Computed values

1. ZrSc2Se4S in C2/m: r2SCAN+rVV10 volume per atom 24.1 Å^3/atom
2. BiRhGdH2 in P63/mmc: DFT (r2SCAN) ΔE_f -0.56 eV per atom
3. V2Cs3O5F4 in P-1: hybrid DFT (HSE06) calculated band gap 4.02 eV
4. Sr4NiCoFe2O12 in R3m: DFT (r2SCAN) density 5.75 g/cc, energy above the convex hull of competing phases 48 meV per atom, cohesive energy per atom 5.09 eV per atom, N(E_F) 0.04 per eV per atom
5. RhLaC2 in Amm2: DFT (r2SCAN) magnetization M 0.00 μ_B/atom
6. Be2La4Sb5As3 in Pmm2: r2SCAN+rVV10 density 6.59 g/cc, energy above the convex hull of competing phases 35 meV per atom, cohesive energy per atom 4.40 eV per atom, N(E_F) 0.23 per eV per atom
7. antifluorite lithium selenide in Fm-3m: DFT (r2SCAN) ΔE for Se(s) release 4.29 eV per atom, first-stage gravimetric selenium release capacity 85.1 %
8. PbBiO2I (lead bismuth oxyiodide) in C2/m: r2SCAN+rVV10 calculated band gap 2.55 eV [observed: PbBiO2I (I4/mmm): band gap 1.9 eV]
9. SnCuPd in P-62m: DFT (r2SCAN) ΔE_f -0.13 eV per atom
10. ZnLi2SiS4 in I-42m: DFT (r2SCAN) calculated band gap 3.23 eV [observed: ZnLi2SiS4 (orthorhombic): band gap 3.9 eV]
11. RbAu (rubidium auride) in Fm-3m: DFT (PBE) volume per atom 45.3 Å^3/atom [observed: RbAu (Pm-3m): volume 34.64 Å³/atom (diffraction)]
12. Lu5Na2Rb3O10 in C2/m: DFT (r2SCAN) ΔE_f -2.96 eV per atom
13. ScCd3CsTe5 in R3m: DFT (r2SCAN) magnetization M 0.00 μ_B/atom
14. RhPSe in P213: a learned potential, quasi-harmonic to first order, on a structure that the potential relaxed and DFT didn't axial thermal expansivity (1/c)(dc/dT) at 300 K from an ML potential 6.1 ppm/K
15. ReFeLa2O8 in I-4: r2SCAN+U density 6.51 g/cc
16. ZnNiF6 in R-3, element: Li: r2SCAN+U average binding energy of interstitial Li 5.78 eV per atom, V_avg for Li intercalation 5.78 V, volume increase of the Li-filled structure relative to the unfilled host 18.1 %, number of Li atoms inserted per formula unit 2, energy of the Li-filled structure relative to competing phases 21 meV per atom